Q: What does DD-r2SCANH give for MgCdZn2S4 in P-42m (+2% biaxial strain in the (001) plane)?
A: The calculated band gap is 3.7 eV.

Q: What does r2SCAN+SOC give for Cs2RbNa3As2 in R-3m?
A: The mean electron effective mass is 0.16 electron masses.

Q: What does DFT (PBEsol) give for AlNbO4 in Pnc2 (remark: doubtful)?
A: The mean electron effective mass is 3.02 electron masses.

Q: What does DFT (PBEsol) give for FePt in Fddd?
A: The volume is 13 Å³ per atom.
As measured, FePt (P4/mmm) has a volume of 13.80 Å³/atom (diffraction).

Q: What does r2SCAN+SOC give for orthorhombic Ti$_2$RuSi$_2$ in Immm?
A: The density of states within about 0.2 eV of the Fermi level is 0.619 states/eV per atom.

Task: estimate the BLYP result for cubic perovskite lithium tantalate.
Answer: calculated band gap 2.4 eV
When LiTaO3 (near-stoichiometric ferroelectric LiTaO3, R3c) is measured, the optical gap is 4.7 eV (UV-visible-NIR absorption).

Q: What does DFT (PBEsol) give for KIBr in C2/m?
A: The density is 3.023 g/cm³, the mean distance to the nearest neighbour is 3.027 Å, the lattice constant a is 9.074 Å, the lattice constant b is 5.071 Å, the lattice constant c is 12.44 Å and the β of the conventional cell is 109.3 °.

Q: What does WC give for SrCaZrPbO6 in R3?
A: The mean electron effective mass is 0.61 electron masses.

Q: What does r2SCAN meta-GGA give for trigonal Hf$_2$Zr$_2$CN$_3$ in P3m1?
A: The lattice constant a is 3.188 Å, the lattice constant c is 10.98 Å, the density is 10.19 g/cm³ and the mean distance to the nearest neighbour is 2.274 Å.

Q: What does DFT (PBEsol) give for BaTa2P2 in I4/mmm?
A: The lowest optical phonon at the zone centre (negative if imaginary) is 81.45 cm⁻¹, the resistivity from phonons at 300 K (in the basal plane) is 15.34 μΩ cm, the resistivity from phonons at 300 K (along c) is 56.34 μΩ cm, the electron-phonon coupling constant λ is 0.355 and the electrons' mean free path at 300 K is 8.930 nm.

Q: What does HSE06 hybrid DFT give for Mg2LaHgP3 in P63/mmc?
A: The bulk modulus is 66 GPa.

Q: What does CAM-B3LYP give for wolframite-type indium niobate (applied [100]–[010] shear of +3%) (remark: without LO-TO splitting)?
A: The highest zone-center phonon frequency is 841 cm⁻¹.
As measured, unstrained InNbO4 (P2/c) has a highest zone-centre phonon of 817 cm⁻¹ (powder, Raman spectroscopy).

Task: estimate the DFT-LDA result for trigonal Zr$_2$PtS$_6$ in P$\bar{3}$m1 (+3% uniaxial deformation along [1$\bar{1}$00], cell otherwise fixed).
Answer: calculated smallest direct gap 1.130 eV

Q: What does DFT-LDA give for L21 MnCo$_2$Sn (+1.5% uniaxial strain parallel to [110])?
A: The density of states within about 0.2 eV of the Fermi level is 0.354 states/eV per atom, the mean Fermi velocity is 5.003 10⁵ m/s, the spin polarisation near the Fermi level is 76.25 % and the largest spin moment on one atom is 3.086 μB.
Experimentally, unstrained MnCo2Sn (L2_1, Fm-3m) has an ordered moment of 3.6 μB (for Mn).

Q: What does HSE06 hybrid DFT give for W2Mo2Ge3Si5 in P4mm?
A: The calculated band gap is 0.0 eV.

Task: estimate the r2SCAN+SOC result for WRu3Al2 in P4/mmm (+2% biaxial strain in the (100) plane, other dimensions held).
Answer: density of states within about 0.2 eV of the Fermi level 0.487 states/eV per atom and mean in-plane stress, positive in tension 10.16 GPa

Q: What does DFT (PBEsol) give for orthorhombic ordered Ba$_{0.5}$Sr$_{0.5}$O$_2$ in Pmmn (m/n superlattice, m = 2, n = 2)?
A: The formation energy is -1.9 eV per atom.

Task: estimate the evGW0@r2SCAN result for monoclinic Cs$_2$YSbTe$_4$ in P2/m.
Answer: calculated smallest direct gap 2.098 eV

Task: estimate the r2SCAN+D3(BJ)-ATM result for rhombohedral Rb$_2$K$_2$BeP$_2$ in R3m.
Answer: mean electronic relative permittivity 4.023 and long-wavelength refractive index (mean over directions) 2.006

Task: estimate the PET-OMAD-S (machine-learned potential) result for orthorhombic YRuIr in Imma (+3% equibiaxial strain in (001)).
Answer: energy relative to the unstrained cell 19.78 meV/atom and mean in-plane stress, positive in tension 5.913 GPa

Q: What does vdW-DF2 give for orthorhombic lithium zinc phosphide (LiZnP) in Cmc2$_1$?
A: The calculated band gap is 0.8 eV.
As measured, LiZnP (F-43m) has a band gap of 2.04 eV (direct).

Task: estimate the r2SCAN meta-GGA result for rhombohedral Nb$_2$WMo$_4$ in R3m.
Answer: resistivity at 300 K 6 μΩ cm

Q: What does r2SCAN meta-GGA give for tetragonal TiTaNiAu in P4mm?
A: The volume is 15 Å³ per atom.

Q: What does rVV10 give for MoOBr2I2 in C2/m?
A: The bulk modulus is 32 GPa.